Computed values

| Crystal | Space group | System | measured | Functional | Remark | Result |
|---|---|---|---|---|---|---|
| AuCu3-type YSn₃ | - | (111) face, 13.4 Å slab | - | DFT (PBEsol) | - | workfunction 3.98 eV |
| ordered Hg₀.₂₅Zn₀.₇₅Te | P3m1, #156 | neutral Te on the Zn site (site 1 of 3), 32-atom supercell, elemental reference states | - | PET-OMat-S (machine-learned potential) | - | defect formation energy 2.42 eV |
| B2 CoAl | Pm-3m | Mo substituting for Al, 1 in 16 | - | DFT (PBEsol) | - | cell length a 2.836 Å; average distance from the dopant site to its 8 nearest neighbors 2.443 Å; change in average atomic volume 1.420 % |
| PdNiGe₂ | Pmc2₁, #26 | (010) face, 12.0 Å slab | - | DFT (PBEsol) | - | workfunction 4.35 eV |
| Al3GaTe4 | I422 | - | - | PET-OMat-S (machine-learned potential) | - | enthalpy of formation -0.24 eV/atom |
| NaNbO₃ | R3c, #161 | (112̄0) face, 8.1 Å slab | - | DFT (PBE) | - | ionization potential (IP) 7.23 eV |
| fcc Pb | - | - | volume 30.33 Å³/atom (diffraction) | DFT (PBE) | - | cell volume per atom 31.8 Å3/atom |
| CdZnSSe | P3m1, #156 | (112̄0) face, 6.1 Å slab | - | PET-OMat-S (machine-learned potential) | - | surface energy 0.22 J/m^2 |
| Fe₃Pt₂Ni₃ | P4̄m2, #115 | Ga dopant on a Fe site (next to 4 Fe, 4 Ni and 4 Pt), 16.7% Ga substitution | - | DFT (PBE) | - | cell length a 3.690 Å; c-axis lattice parameter 7.499 Å; average distance from the dopant site to its 12 nearest neighbors 2.656 Å; change in average atomic volume 1.081 % |
| CdBiO2Cl | - | neutral Bi vacancy in a sheet, 20-atom cell | - | DFT (PBEsol) | - | total magnetization of the cell 1 μ_B; largest single-site spin moment (m_max) 0.197 μ_B |
| ZnCdSn2O6 | R3 | - | - | DFT (PBEsol) | doubtful | mean high-frequency relative permittivity 4.931; static refractive index n(0) averaged over directions 2.220 |
| stishovite (SiO₂) | P4₂/mnm, #136 | (110) face, 8.9 Å slab | bulk SiO2 (P42/mnm): optical gap 8.75 eV (single crystal, 290 K, optical absorption threshold) | HSE06@PBE | - | calculated energy band gap 5.43 eV |
| Mg₆AsP₂Br₃ | R32, #155 | - | - | DFT (PBE) | - | hole conductivity effective mass (directional harmonic mean) 0.551 m0 |
| NbWSe₄ | - | ultrathin sheet | - | DFT (r2SCAN) | - | workfunction 5.50 eV |
| full-Heusler FeCo₂Ge | - | - | - | SCAN | doubtful | DOS within ~0.4 eV of EF 0.242 states/eV per atom; spin polarization P close to the Fermi level 23.84 % |
| Hf3Sn3N8 | R-3m | - | - | DFT (PBE) | - | calculated HOMO-LUMO gap 0.074 eV |
| CoNiGeSi | P21 | (001) surface, 9.0 Å film | - | DFT (PBEsol) | - | surface energy 1.71 J/m^2 |
| TiNbO₄ | I4̄m2, #119 | (100) face, 5.9 Å slab | - | DFT (PBE) | - | DOS within ~0.2 eV of EF 0.377 states/eV per atom; largest single-site spin moment (m_max) 0.000 μ_B |
| ordered In₀.₇₅Al₀.₂₅P | P3m1, #156 | (112̄0) face, 4.1 Å slab | - | PBEsol+D3 | - | CBM depth below vacuum 3.52 eV |
| RuO₂ | P4₂/mnm, #136 | (001) face, 6.2 Å slab | - | optB88-vdW | - | surface energy 2.04 J/m^2 |
| In₄Ga₂As₂PSb₃ | C2, #5 | - | - | DFT (PBEsol) | - | calculated density 5.531 g/cc; mean distance to the closest neighbouring atom 2.542 Å; cell length a 18.27 Å; unit cell dimension b 6.150 Å; c-axis lattice parameter 6.120 Å; β (conventional cell) 90.52 degrees |
| Cs₂InAlBr₄Cl₂ | I4/mmm, #139 | - | - | HSE06@PBE | - | calculated energy band gap 2.74 eV |
| FeB-type TiSi | Pnma, #62 | (100) face, 9.8 Å slab | - | r²SCAN+rVV10 | - | DOS within ~0.2 eV of EF 0.504 states/eV per atom |
| vacancy-ordered double perovskite Cs2MoCl6 | Fm-3m | (111) surface, 6.1 Å film | - | DFT (r2SCAN) | - | net magnetization 0.22 μ_B/atom |